Simulation summary

[DFT-PBE] tetragonal indium monotelluride (I4/mcm) (remark: without LO-TO splitting): highest-frequency Γ mode without LO–TO splitting = 176 cm⁻¹
[PET-MAD-S 1.6+D3(BJ) (machine-learned potential)] rock-salt CsCl (Fm-3m), at 2 GPa (remark: without LO-TO splitting): highest-frequency Γ mode without LO–TO splitting = 135 cm⁻¹; vs experiment: CsCl (Pm-3m): highest zone-centre phonon = 101 cm⁻¹ (film, far-infrared transmission)
[DFT-PBE] cubic TlNaTiF6 (F-43m) (remark: without LO-TO splitting): highest-frequency Γ mode without LO–TO splitting = 575 cm⁻¹
[DFT-PBEsol] trigonal Na2MnN2 (P-3m1) (remark: without LO-TO splitting): highest-frequency Γ mode without LO–TO splitting = 581 cm⁻¹
[MACE-MPA-0 (machine-learned potential)] MoRe2O9 (P4/mmm) (remark: without LO-TO splitting): highest-frequency Γ mode without LO–TO splitting = 716 cm⁻¹
[MACE-MPA-0 (machine-learned potential)] K5Sr2As3 (I4/mmm) (remark: without LO-TO splitting): highest-frequency Γ mode without LO–TO splitting = 143 cm⁻¹
[PET-OMAD-S (machine-learned potential)] tetragonal ordered Sn0.5Ge2.5Pb2 (I-4) (remark: without LO-TO splitting): highest-frequency Γ mode without LO–TO splitting = 203 cm⁻¹
[PET-MAD-S 1.6 (machine-learned potential)] rhombohedral Bi2P2Se3 (R-3m) (remark: doubtful: it relaxed to a cell whose proportions differ from the given one's by over 8%; without LO-TO splitting): highest-frequency Γ mode without LO–TO splitting = 323 cm⁻¹
[rigid-ion Morse (force field)] rhombohedral SrAl2TiO6 (R32) (remark: without LO-TO splitting): highest-frequency Γ mode without LO–TO splitting = 868 cm⁻¹
[PET-MAD-S 1.6 (machine-learned potential)] tetragonal ordered Sc0.125Ga0.25Al0.625N (P-42m) (remark: without LO-TO splitting): highest-frequency Γ mode without LO–TO splitting = 811 cm⁻¹
[PBE+D3(BJ)] Hf3S5Se (P3m1) (remark: without LO-TO splitting): highest-frequency Γ mode without LO–TO splitting = 327 cm⁻¹
[WC] Cd2AsCl (R3m), +1.6% biaxial strain in the (0001) plane (remark: without LO-TO splitting): highest-frequency Γ mode without LO–TO splitting = 208 cm⁻¹
[PET-OMAD-S (machine-learned potential)] hexagonal Sc2ZrN2S2 (P-6m2) (remark: without LO-TO splitting): highest-frequency Γ mode without LO–TO splitting = 696 cm⁻¹
[MACE-MPA-0 (machine-learned potential)] tetragonal Ni3Ag4 (I4/mmm) (remark: without LO-TO splitting): highest-frequency Γ mode without LO–TO splitting = 213 cm⁻¹
[PET-OMat-S (machine-learned potential)] orthorhombic ordered W0.6Mo0.4N (Amm2) (remark: without LO-TO splitting): highest-frequency Γ mode without LO–TO splitting = 572 cm⁻¹
[DFT-PBEsol] Sn (Ia-3) (remark: without LO-TO splitting): highest-frequency Γ mode without LO–TO splitting = 174 cm⁻¹; vs experiment: Sn (β-Sn, I41/amd): highest zone-centre phonon = 132.5 cm⁻¹ (Γ5 mode, neutron scattering)
[DFT-PBE] monoclinic MgHfSi2O7 (C2) (remark: without LO-TO splitting): highest-frequency Γ mode without LO–TO splitting = 1106 cm⁻¹
[DFT (LDA)] tetragonal RbAgO (P4/nmm) (remark: without LO-TO splitting): highest-frequency Γ mode without LO–TO splitting = 600 cm⁻¹
[PBE+D3(BJ)] orthorhombic ordered Sn0.5Ge0.5 (Pmma), under +0.75% shear between [100] and [010] (remark: without LO-TO splitting): highest-frequency Γ mode without LO–TO splitting = 225 cm⁻¹
[DFT-PBEsol] cubic CoTi (Pm-3m), same cell size and shape as CoFe (remark: without LO-TO splitting): highest-frequency Γ mode without LO–TO splitting = 298 cm⁻¹
[PBE+D3] indium antimonide-I, uniaxially strained by -1% along [111] (remark: without LO-TO splitting): highest-frequency Γ mode without LO–TO splitting = 173 cm⁻¹; vs experiment: unstrained InSb (zincblende, F-43m): highest zone-centre phonon = 179.6 cm⁻¹ (300 K, polarized micro-Raman)
[DFT (r2SCAN)] In6P4SbAs (Cm) (remark: without LO-TO splitting): highest-frequency Γ mode without LO–TO splitting = 327 cm⁻¹
[DFT-PBEsol] cubic LaLuAl2O6 (Fm-3m) (remark: without LO-TO splitting): highest-frequency Γ mode without LO–TO splitting = 833 cm⁻¹
[DFT-PBEsol] cubic TiCoBi (F-43m) (remark: without LO-TO splitting): highest-frequency Γ mode without LO–TO splitting = 241 cm⁻¹
[PET-MAD-S 1.6 (machine-learned potential)] tetragonal TeSe2 (P4_32_12) (remark: without LO-TO splitting): highest-frequency Γ mode without LO–TO splitting = 208 cm⁻¹
[DFT (LDA)] rhombohedral ordered Cd0.5Zn0.5Te (R3m) (remark: without LO-TO splitting): highest-frequency Γ mode without LO–TO splitting = 182 cm⁻¹
[DFT-PBE] ruthenium(III) bromide (RuBr3), two-dimensional crystal (remark: without LO-TO splitting): highest-frequency Γ mode without LO–TO splitting = 227 cm⁻¹
[DFT (r2SCAN)] MoTe2, sheet, +2.4% biaxial strain in its plane (remark: without LO-TO splitting): highest-frequency Γ mode without LO–TO splitting = 287 cm⁻¹
[DFT (LDA)] rhombohedral ordered YSc0.5Al0.5N2 (R-3m) (remark: without LO-TO splitting): highest-frequency Γ mode without LO–TO splitting = 651 cm⁻¹
[MACE-MPA-0 (machine-learned potential)] hexagonal Sc2WN2O2 (P-6m2) (remark: without LO-TO splitting): highest-frequency Γ mode without LO–TO splitting = 598 cm⁻¹
[PET-OMat-S (machine-learned potential)] MnFe2 (P-3m1), -4.5% biaxial strain in the (0001) plane (remark: without LO-TO splitting): highest-frequency Γ mode without LO–TO splitting = 278 cm⁻¹
[DFT (LDA)] RuSi2 (Fm-3m) (remark: without LO-TO splitting): highest-frequency Γ mode without LO–TO splitting = 270 cm⁻¹